DFT results

According to r2SCAN+U, monoclinic iron(II) molybdate (P2/c) has a modulus of rigidity of 43 GPa and a modulus of elasticity in tension of 118 GPa.
According to r2SCAN, at 300 K with vibrations, tetragonal MgGaAlO4 (magnesium gallium aluminum oxide) (P4122) has a r2SCAN volume at 300 K including vibrational effects of 9.74 Å3/atom.
At the r2SCAN+rVV10 level, B4 magnesium sulfide shows a heat of formation of -1.65 eV atom⁻¹. In the lab, MgS (niningerite, Fm-3m) shows a formation enthalpy of -348 kJ/mol (298.15 K).
According to r²SCAN, La2Ni4ZnGe3 (P-4m2) has a calculated band gap E_g of 0.00 eV.
At the r2SCAN+U level, Co(SCN)2 (C2/m) shows a maximum local magnetic moment of 2.49 μB, a volume magnetization μ_0M of 0.00 T and a lowest energy among non-FM spin configurations, referenced to FM of -3 meV per magnetic atom. Experimentally, it has an ordered moment of 3.018 μB (for Co, 1.5 K, powder neutron diffraction).
According to r²SCAN, La2Pt2In (P4/mbm) has a Wulff-averaged surface energy of 0.956 J m-2, a relative area of the most exposed facet family in the Wulff construction of 40 %, an equilibrium morphology flatness of 1.05, an elongation of the equilibrium morphology of 1, a sphericity Ψ of the equilibrium particle shape of 0.95 and a 5 nm particle formation energy of -0.974 eV atom⁻¹.
According to r2SCAN+rVV10, a (111)-oriented surface of tetragonal LaAuSb2 (lanthanum gold antimonide) (P4/nmm) has a vacuum work function of 4.08 eV.
According to r²SCAN, monoclinic Sr3TcO6 (strontium technetium oxide) (P21/c) (remark: the magnetic order is undecided) has a magnetic moment of 0.10 μB per atom.
At the r²SCAN level, orthorhombic ZrVP (zirconium vanadium phosphide) (Pnma) shows a magnetic moment of 0.00 μB per atom.
At the the study of adsorption in HSE06 (starting from r2SCAN+rVV10's structures) level, a (0001)-oriented surface of rhombohedral In3Se4 (indium selenide) (R-3m) shows an OH adsorption energy (HSE06) of 0.87 eV.
According to HSE, Rb4ZrTe4 (P42/nmc) has a calculated smallest direct band-gap energy E_g,dir of 3.06 eV and a calculated energy gap including spin-orbit interaction of 2.93 eV.
At the HSE level, RbKTeO3 (P-3) shows a calculated band gap E_g of 4.75 eV.
According to r²SCAN, tetragonal Al2GeTe (110) (I-42d) (remark: on (110), nearest to Al and Ge) has a DFT-r2SCAN reaction barrier for H2 dissociation starting from the free molecule and clean surface of 0.666 eV and a H2 dissociation TS energy (r2SCAN) of 0.67 eV.
At the r2SCAN+rVV10 level, the (101) surface of Er2ZnS4 (Pnma) shows a surface energy per unit area of 0.86 J m-2.
At the r²SCAN level, a neutral S vacancy in In5As3S3 (Cm) (S-rich) shows an E_form of 2.35 eV.
At the HSE level, Pb4SnTe5 (R-3m) shows a calculated smallest direct band-gap energy E_g,dir of 0.92 eV and a calculated energy gap including spin-orbit interaction of 0.12 eV. When Pb0.8Sn0.2Te (alloy, Fm-3m) is measured, the band gap is 0.21 eV (300 K, p-type, near-surface region, from extrapolation of capacitance curve, electrolyte capacitance-voltage) and the band gap is 0.21 eV (300 K, p-type, electrolyte contact, near-surface region, capacitance-voltage extrapolation).